formula & symmetry & case & method & computed energy band gap [eV] & experimental value \\
\hline
hexagonal InTe & P6_3/mmc & two-dimensional (2D) nanosheet, 2-layer slab & HSE06@PBE & 1.44 & InTe (P63/mmc): band gap 2.1 eV (film, 1 layer, scanning tunnelling spectroscopy) \\
tetragonal ordered Mg0.2Hg0.8S (100) surface & I-4m2 & thickness t = 4.1 Å & DFT (PBEsol) & 1.35 & - \\
GaS & R-3m & sheet, 1 layer & vdW-DF & 2.75 & GaS (3-layer polytype, R-3m): band gap 2.55 eV (film, room-temperature photoluminescence) \\
hexagonal MoPBr & P6_3mc & - & optB88-vdW & 0.00 & - \\